rhombohedral Li₂TaNbO₆ (space group R3) by G0W0 with spin-orbit coupling => calculated band gap Eg 5.42 eV
hexagonal BaGe₃ (space group P6₃/mmc) by r²SCAN+rVV10 => calculated band gap Eg 0.00 eV [measured: band gap = 0 eV (a metal, no gap)]
orthorhombic BaNd₂NiO₅ (space group Immm) by r²SCAN+U => cell volume per atom 14.9 A^3/atom [measured: volume = 14.70 Å³/atom (diffraction)]
tetragonal LuAg₄ (space group I4/m) by DFT (r2SCAN) => formation energy from the elements -0.20 eV per atom
tungstenite (WS₂) (space group P6₃/mmc) by r²SCAN+D4 => net spin moment 0.00 μ_B/atom
HgCo15(CO3)16 (space group R-3) by r²SCAN+U => formation energy from the elements -1.49 eV per atom
monoclinic K₂HfSe₃ (space group C2/m) by G0W0 with spin-orbit coupling => calculated band gap Eg 3.29 eV
Lu6WO12 (space group R-3) by hybrid DFT (HSE06) => cell volume per atom 12.9 A^3/atom
orthorhombic Mg₆Ir (space group Cmcm) by DFT-PBEsol => cell volume per atom 20.1 A^3/atom
triclinic Cu₂C₅NH₁₂Br₃ (space group P1̄) by r²SCAN+rVV10 => density 2.93 g/cm3, signed distance to the hull of all other phases (positive above) 60 meV atom⁻¹, cohesive energy Ec 3.93 eV per atom
cubic Ni₂PdTe₄ (space group Fd3̄m) by DFT (r2SCAN) => largest atom-resolved magnetic moment 0.19 μB, spontaneous magnetization 0.03 T, modulus of the electron spin polarization P(EF) 12 %, energy change from FM to the most stable non-FM ordering 4 meV per magnetic atom
orthorhombic Y₅HfRh₆ (space group Immm), (123) surface by DFT (r2SCAN) => specific surface energy 1.40 J/m²
triclinic In₁₂RhV₃O₂₈ (space group P1) by r²SCANh => calculated band gap Eg 1.40 eV
trigonal Y₃C₂ (space group P3̄m1) by DFT (r2SCAN) => surface energy for the energetically favored orientation and termination 0.56 J/m², work function Φ for the most stable facet and termination 3.59 eV
triclinic Lu₈NiGe₃O₂₀ (space group P1) by DFT (r2SCAN) => cell volume per atom 13.3 A^3/atom
bixbyite In₂O₃, nonmagnetic calculation by r²SCAN+rVV10 => formation energy from the elements -1.91 eV per atom [measured: In2O3 (Ia-3): formation enthalpy = -221.5 kcal/mol (298 K)]
Na2TiGeO5 (space group P4/nmm) by DFT (r2SCAN) => density 3.61 g/cm3, signed distance to the hull of all other phases (positive above) -12 meV atom⁻¹, cohesive energy Ec 5.21 eV per atom [measured: density = 3.56 g/cm³ (single crystal, X-ray density, X-ray diffraction)]
kesterite Ag₂ZnSiS₄ by HSE06+D3 => calculated Eg (direct) 3.10 eV, calculated band gap with SOC 2.93 eV, density 4.51 g/cm3, signed distance to the hull of all other phases (positive above) -21 meV atom⁻¹ [measured: Ag2ZnSiS4 (Pc): optical gap = 3.28 eV (at an unstated temperature, by diffuse reflectance spectroscopy); Ag2ZnSiS4 (monoclinic, Pc): density = 4.366 g/cm³ (calculated from X-ray cell)]
Rb3AuSi4 (space group Pmmn) by DFT (r2SCAN) => net spin moment 0.00 μ_B/atom
orthorhombic KTaWO₆ (space group Ima2) by DFT (r2SCAN) => ε_elec from r2SCAN 4.11
orthorhombic Li₃VO₄ (space group Pmn2₁), element: V by r²SCAN-L => change of ⁵¹V's mean shielding with volume -5.13 ppm per %, largest span of ⁵¹V's shielding 36 ppm
NbMn2 (space group P63/mmc) by DFT (r2SCAN) => largest atom-resolved magnetic moment 2.98 μB, spontaneous magnetization 0.00 T, modulus of the electron spin polarization P(EF) 0.00 %
orthorhombic AcMgGa₂ (space group Pnma) by DFT-PBEsol => shear modulus μ 37 GPa, tensile modulus 93 GPa
orthorhombic GdCoSi₂ (space group Amm2) by DFT (r2SCAN) (remark: the magnetic order is undecided) => largest atom-resolved magnetic moment 7.06 μB, spontaneous magnetization 0.00 T, modulus of the electron spin polarization P(EF) 0.00 %